Calculated properties

| crystal | space group | system | method | remark | result | experiment |
|---|---|---|---|---|---|---|
| Sn₂YMg | I4/mmm | neutral point defect V_Mg, 36-atom cell, chemical potentials of the pure elements | DFT-PBEsol | doubtful | E_form 0.63 eV | - |
| B20 MnSi | P2₁3 | - | DFT-r2SCAN | doubtful | mean atomic volume 11.8 Å³ per atom | volume = 11.82 Å³/atom (diffraction) |
| Bi₂O₂Se | C2/c | - | DFT-PBEsol | - | incompressibility 64 GPa | - |
| PtCo₅Mn₆ | Immm | neutral point defect V_Mn (next to 7 Co, 6 Mn and 1 Pt), 24-atom cell, chemical potentials of the pure elements | DFT-r2SCAN | - | E_form 3.10 eV | - |
| MgPd4Sn2 | R-3m | (0001) surface, 14.5 Å film | DFT-r2SCAN | - | electron work function 4.32 eV | - |
| Ga₆NP₂As₃ | C2 | - | DFT-PBEsol | - | a-axis lattice constant 5.403 Å; unit-cell parameter b 16.04 Å; c 5.395 Å | - |
| IrNb₂Ta₂ | Fmmm | - | DFT-PBEsol | doubtful: it relaxed to a cell whose proportions differ from the given one's by over 8% | calculated band-gap energy 0.00 eV | - |
| ordered Pt₅In₂.₅Ga₀.₅ | P2/m | - | DFT-r2SCAN | - | heat of formation -0.52 eV atom⁻¹ | - |
| Pb2CdSnS4 | Pmm2 | neutral S vacancy (site 2 of 4), 32-atom cell, from the pure elements | mBEEF | doubtful: it includes the strain energy of another functional's geometry | E_form 2.31 eV | - |
| AlNiPdHf | P6₃mc | point defect Cu_Ni, 1/8 substitution | MS-B86bl | doubtful: it includes the strain energy of another functional's geometry | ΔE_sub 0.44 eV | - |
| BiPdMg₂ | P4/mmm | - | DFT-HSE06 | - | mean density of states in a window of roughly ±0.4 eV centred on EF 0.316 states/eV per atom | - |
| Ga₂Ba₃Si₂ | Immm | neutral point defect V_Si, 35-atom cell, chemical potentials of the pure elements | DFT-r2SCAN | - | E_form 1.98 eV | - |
| chalcopyrite InCuSe₂ | I-42d | point defect Cl_Se, 1/16 substitution | SevenNet-0 (machine-learned potential) | - | ΔE_sub -0.11 eV | - |
| Ge2PtS2Te2 | C2/m | sheet, 1 layer | DFT-r2SCAN | - | EA 4.85 eV | - |
| Ga₂PtRu | P4/mmm | neutral point defect Ru_Ga, 32-atom cell, chemical potentials of the pure elements | DFT-r2SCAN | - | E_form 2.31 eV | - |
| spinel Ni₂GeO₄ | - | point defect Br_O, 1/16 substitution | DFT-HSE06 | - | calculated widest gap in the density of states around EF 0.841 eV; calculated energy gap between occupied and unoccupied states 0.686 eV; net spin magnetic moment per cell 15 μB; maximum spin magnetic moment on a single atom 1.713 μB | - |
| Fe₂Si | P-3m1 | point defect Os_Fe (next to 8 Fe), 1/24 substitution | DFT-HSE06 | - | mean density of states in a window of roughly ±0.4 eV centred on EF 0.391 states/eV per atom; spin polarization around the Fermi energy -34.53 %; net spin magnetic moment per cell 55.43 μB; maximum spin magnetic moment on a single atom 3.063 μB | - |
| RbAgZnSe2 | C2/m | Mg substituting for Zn, 1 in 6 | DD-PBE0 | - | calculated widest gap in the density of states around EF 2.840 eV; calculated energy gap between occupied and unoccupied states 2.840 eV | - |
| Ni₂MgAsO₆ | R3 | point defect Te_As, 1/4 substitution | DFT-PBEsol | - | ΔE_sub 1.27 eV | - |
| GaPt₂Ca₂ | P-1 | point defect Li_Ga, 1/6 substitution | DFT-PBEsol | - | ΔE_sub 1.06 eV | - |
| litharge (PbO) | - | point defect Mo_Pb, 1/16 substitution | r2SCAN+rVV10 | doubtful | maximum spin magnetic moment on a single atom 1.145 μB | - |
| ordered Cd₀.₆Zn₀.₄S(100) slab | C2 | 4.5 Å thick layer | DFT-HSE06 | - | calculated Eg (direct) 3.300 eV | - |
| WZnN₂ | P6₃mc | - | MS1 | doubtful: it includes the strain energy of another functional's geometry | heat of formation -0.20 eV atom⁻¹ | - |
| Pt₃S₃TeSe₂ | Cm | - | BEEF-vdW | - | mean atomic volume 23.2 Å³ per atom | - |